We ran r2SCAN+rVV10 on ZrGeS2Se2 [P-3m1] and found that its volume per atom is 22.9 Å³/atom.

Measurements on TiPd3 (Pm-3m) find a volume of 13.94 Å³/atom (diffraction). We ran HSE06 on L12 TiPd$_3$ and found that its volume per atom is 14.7 Å³/atom.

When RhPtZnSn [Pmmm, orthorhombic] is calculated with PBEsol, the volume per atom is 15.3 Å³/atom.

When LiAgCl2 [I-42d] is calculated with r2SCAN+D3(BJ), the volume per atom is 22.6 Å³/atom.

As measured, Au5Sn (R32) has a volume of 17.88 Å³/atom (diffraction). When Au$_5$Sn [C2, monoclinic] is calculated with AM05, the volume per atom is 17.8 Å³/atom.

We ran r2SCAN+D3(BJ)-ATM on Ti$_3$In [Fmmm, orthorhombic] and found that its volume per atom is 17.8 Å³/atom.

When ordered GaSe$_{0.5}$S$_{0.5}$ [P1, triclinic] is calculated with rVV10 (remark: doubtful: it relaxed to a cell whose proportions differ from the given one's by over 8%), the volume per atom is 24.2 Å³/atom.

We ran LDA on ordered Zr$_{0.5}$Ti$_{0.5}$N [P$\bar{3}$m1, trigonal] and found that its volume per atom is 10.3 Å³/atom.

When Be$_3$HgTe$_4$ [P$\bar{4}$3m, cubic] is calculated with WC, the volume per atom is 25.0 Å³/atom.

We ran vdW-DF3-opt2 on Sc$_2$S$_3$ [Pnma, orthorhombic] and found that its volume per atom is 18.0 Å³/atom.

We ran r2SCAN+SOC on YScSi2 [Amm2] and found that its volume per atom is 20.0 Å³/atom.

We ran r2SCAN+D3(BJ)-ATM+SOC on LaBS$_3$ [C2/m, monoclinic] and found that its volume per atom is 19.3 Å³/atom.

We ran PBEsol on ordered SrS$_{0.2}$Se$_{0.8}$ [I4/mmm, tetragonal] (at 4 GPa) and found that its volume per atom is 27.1 Å³/atom.

When MgAg2SnS4 [P-42m] is calculated with PBEsol, the volume per atom is 23.2 Å³/atom.

We ran mBEEF on LaTi2Pd2 [Fmmm] and found that its volume per atom is 20.5 Å³/atom.

We ran PET-OMat-S (machine-learned potential) on SrAu$_4$P$_2$ [R$\bar{3}$m, rhombohedral] and found that its volume per atom is 20.3 Å³/atom.

When TaNi [P4/nmm, tetragonal] is calculated with MS-PBEl, the volume per atom is 14.2 Å³/atom.

As measured, YInO3 (P63cm) has a volume of 13.86 Å³/atom (diffraction). When YInO3 [P63/mmc] is calculated with r2SCAN, the volume per atom is 14.1 Å³/atom.

When Zr$_2$PdSb$_3$ [P$\bar{4}$m2, tetragonal] is calculated with r2SCAN+SOC, the volume per atom is 22.5 Å³/atom.

When half-Heusler ZrCoAs ((001) biaxial strain, ε = -2.4%) is calculated with r2SCAN, the volume per atom is 15.8 Å³/atom.

When hR24-WB$_3$ is calculated with rSCAN, the volume per atom is 9.1 Å³/atom.

We ran MACE-MPA-0 (machine-learned potential) on NbPd2Zn3 [P4mm] and found that its volume per atom is 15.2 Å³/atom.

When CaSnF$_6$ [Fm$\bar{3}$m, cubic] is calculated with MS1, the volume per atom is 19.1 Å³/atom.

When PbSnSTe [P2/m, monoclinic] is calculated with PET-OMat-S (machine-learned potential), the volume per atom is 29.9 Å³/atom.

We ran MS0 on La$_2$Pt [I4/mcm, tetragonal] and found that its volume per atom is 28.9 Å³/atom.

When CaFe$_2$Al$_3$ [P4/mmm, tetragonal] is calculated with PBEsol (remark: doubtful: it relaxed to a cell whose proportions differ from the given one's by over 8%), the volume per atom is 14.9 Å³/atom.

When TiSnO$_4$ [I$\bar{4}$m2, tetragonal] is calculated with r2SCAN, the volume per atom is 12.7 Å³/atom.

When SrNiGa$_3$ [I4mm, tetragonal] is calculated with SevenNet-l3i5 (machine-learned potential), the volume per atom is 19.8 Å³/atom.

We ran optPBE-vdW on Al2TeSe [P-6m2] and found that its volume per atom is 29.3 Å³/atom.

We ran PET-OMAD-S+D3(BJ) (machine-learned potential) on Mo$_3$S$_3$Se$_2$Te [P3m1, trigonal] and found that its volume per atom is 18.0 Å³/atom.

We ran BEEF-vdW on PdAlO$_2$ [R$\bar{3}$m, rhombohedral] and found that its volume per atom is 10.8 Å³/atom.

When ordered Ba$_2$Sn$_{0.5}$Si$_{0.5}$S$_4$ [Pm, monoclinic] is calculated with PBEsol, the volume per atom is 27.3 Å³/atom.